formula & space group & case & method & calculated band gap [eV] & observed \\
\hline
Sn4CuInNi2 & P-3m1 & - & PBEsol & 0.00 & - \\
NaLiB2C2 & P-6m2 & +1% uniaxial strain along [0001] & HSE06@PBE & 1.76 & - \\
SnCdAs2 & Fdd2 & - & MS-PBEl & 0.00 & SnCdAs2 (chalcopyrite, I-42d): band gap 0.26 eV \\
CuPtCoTi & Pmmm & under an applied pressure of 6 GPa & OFR2 & 0.00 & - \\
MoVF6 & R-3 & - & r²SCAN & 0.54 & - \\
FeTiN & P4/nmm & FM configuration & AM05 & 0.00 & - \\
Ni3CoSrO8 & R-3m & - & HSE06 & 0.00 & - \\
Sc3Y5Sb8 & R-3m & - & vdW-DF-C09 & 0.00 & - \\
Sn6Ge7Pb3 & Pm & at 1 GPa & HSE06 & 0.00 & - \\
CaAt2 & P-3m1 & - & PBEsol & 2.90 & - \\
GaIn3Y4O12 & P-1 & - & HSE06 & 4.41 & - \\
Co3Si & Pm-3m & spin polarisation off & HSE12s & 0.00 & Co3Si (phase not stated): band gap 0 eV (metallic, no gap) \\
Pd3CuIr4 & Fmm2 & - & r²SCAN & 0.00 & - \\
SnBr2 & P-3m1 & - & TASK & 3.17 & SnBr2 (Pnma): band gap 3.4 eV (powder, 300 K, diffuse reflectance) \\
Cr6SnSi & P3 & - & SCAN+rVV10 & 0.00 & - \\
ZnCdMg2S4 & P3m1 & biaxial ε_∥ = +2.4%, (0001) plane & DSH & 3.71 & - \\